Computed values

Crystal & Symmetry & System & expt. & Method & Remark & Result \\
\hline
(010)-oriented AuTe2Cl surface & Cm, no. 8 & film 6.0 angstroms in thickness & - & vdW-DF2 & - & calculated band gap 0.0 eV \\
Sc3InGaN5 & R3m & Sn substituting for In, 1 in 4 & - & PBEsol & - & substitutional energy 0.1 eV \\
CdMn$_2$Br$_6$ & #162 & - & - & HISS & doubtful & directionally averaged hole effective mass (harmonic mean) 0.861 m₀ \\
CdI$_2$ & #164 & two-dimensional crystal, 1 layer thick & bulk CdI2 (phase not stated): band gap = 3.1 eV (bulk) & HSE06+D3 & - & calculated band gap 3.5 eV \\
orpiment (As2S3) & P21/c & Br substituting for S (site 1 of 3), 4.17% Br & undoped As2S3 (monoclinic alpha (orpiment), P21/c): band gap = 2.7 eV (optical absorption) & HSE06+D3(BJ) & - & calculated maximum gap around the Fermi energy 1.706 eV; calculated HOMO-LUMO gap 0.000 eV \\
ZrNbSi & #62 & - & - & PET-OMAD-S (machine-learned potential) & - & enthalpy of formation -0.8 eV atom⁻¹ \\
Zr4Sb2AsP & P-3m1 & (11-20) surface, 5.7 Å film & - & SOGGA & - & calculated band gap 0.0 eV \\
FeCN2 & P63/mmc & (11-20) surface, 7.6 Å film & - & HISS & not the ground state & magnetic moment per atom 1.0 μB per atom \\
In$_3$GaPAs$_3$ & #156 & - & - & HSE06 & - & calculated band gap 0.5 eV \\
ordered Sn$_{0.5}$Ge$_{0.5}$Te & #5 & point defect $\mathrm{V_{Sn}}^{×}$ (site 1 of 3), 36-atom cell, chemical potentials of the pure elements & - & PBEsol & doubtful & formation enthalpy 0.5 eV \\
Li$_2$CdSiO$_4$ & #31 & point defect $\mathrm{Bi_{Si}}$, substituted fraction x = 1/4 & - & WC & doubtful: it includes the strain energy of another functional's geometry & substitutional energy 7.2 eV \\
Sn$_2$Ge$_2$S$_3$Se$_5$ & #6 & two-dimensional crystal, thickness of 2 layers & - & MVS & doubtful & electron affinity (EA) 5.7 eV \\
(110)-oriented Ru$_2$PtCuAl$_2$ surface & #123 & 4.3-Å-thick slab & - & r²SCAN+rVV10+SOC & doubtful & D(E) averaged from about 0.2 eV below to about 0.2 eV above E$_F$ 0.754 states/eV per atom \\
chalcopyrite CuGaTe$_2$ & #122 & point defect $\mathrm{Ge_{Ga}}$, substituted fraction x = 1/8 & - & PBEsol & - & substitutional energy 1.2 eV \\
Sr$_2$OPo & #129 & point defect $\mathrm{V_{Sr}}^{×}$ (10-fold site), 32-atom cell, chemical potentials of the pure elements & - & PBEsol & - & formation enthalpy 5.4 eV \\
Cd5S4Se & I-4 & (100) surface, 18.6 Å film & - & HISS+SOC & - & electron affinity (EA) 4.7 eV \\
MgZrZn$_2$ & - & (110)-oriented film, ~9 Å thick, outermost Mg replaced by Ag & - & HSE06 & - & calculated band gap 0.0 eV \\
Cu4MnSe4 & I-42m & neutral Mn vacancy, 36-atom cell, from the pure elements & - & PBEsol & - & formation enthalpy 1.1 eV \\
ZrIrRhIn & #119 & point defect $\mathrm{Ni_{Ir}}$, substituted fraction x = 1/8 & - & r2SCAN & - & length of lattice vector a 4.342 Å; c 7.176 Å; average of the 12 shortest interatomic distances from the doping site 2.885 Å; ΔV/V (per-atom volumes) -0.461 % \\
Cu$_{11}$Ga$_3$ & #6 & point defect $\mathrm{Si_{Ga}}$ (site 1 of 2), substituted fraction x = 1/6 & - & HSE06 & - & substitutional energy 0.3 eV \\
Ta$_2$Co & #140 & - & - & OFR2 & - & D(E) averaged from about 0.4 eV below to about 0.4 eV above E$_F$ 0.922 states/eV per atom \\
Li$_3$Zn$_5$Ag$_6$ & #38 & - & - & PBEsol & doubtful: it relaxed to a cell whose proportions differ from the given one's by over 8% & D(E) averaged from about 0.4 eV below to about 0.4 eV above E$_F$ 0.281 states/eV per atom; ΔE$_{mix}$ vs. I4/mmm Li$_4$Ag$_3$ and I4/mmm Zn$_4$Ag$_3$ -48.28 meV atom⁻¹ \\
RbLiPdF$_6$ & #149 & point defect $\mathrm{H_{i}}^{×}$, 27-atom cell, chemical potentials of the pure elements & - & PBEsol & - & formation enthalpy -0.6 eV \\
Pt$_2$Co$_3$Ni$_2$Al$_7$ & #10 & - & - & SevenNet-l3i5 (machine-learned potential) & - & enthalpy of formation -0.7 eV atom⁻¹ \\
(110)-oriented TaNb$_2$Al surface & #123 & 11.9-Å-thick slab & - & LDA & - & E$_{vac}$ − E$_F$ 4.9 eV \\
KAsF$_6$ & #12 & - & - & LDA & - & calculated direct band gap 5.536 eV \\
Ga$_2$NP & #115 & point defect $\mathrm{V_{N}}^{×}$, 32-atom cell, chemical potentials of the pure elements & - & HSE06 & doubtful: it includes the strain energy of another functional's geometry & formation enthalpy 3.0 eV \\
CrIr$_3$ & #194 & point defect $\mathrm{V_{Cr}}^{×}$, 24-atom cell, Ir-rich growth conditions & - & r²SCAN+rVV10 & doubtful: it includes the strain energy of another functional's geometry & formation enthalpy 2.2 eV \\
K2Mn3S4 & P2/c & neutral H interstitial, 36-atom cell & - & r2SCAN & not the ground state & maximum change in position of a host atom 0.454 Å \\
Mg$_2$Zn$_4$Se$_5$Te & #8 & - & - & LDA & - & calculated band gap 1.0 eV \\
Ti$_2$NbCN$_2$ & #139 & point defect $\mathrm{V_{C}}^{×}$, periodic cell with 30 atoms & - & r2SCAN & - & D(E) averaged from about 0.4 eV below to about 0.4 eV above E$_F$ 0.394 states/eV per atom \\
(110)-oriented RhAuCuZn surface & #216 & 10.6-Å-thick slab & - & rMS-RPBEl & - & E$_{vac}$ − E$_F$ 4.7 eV \\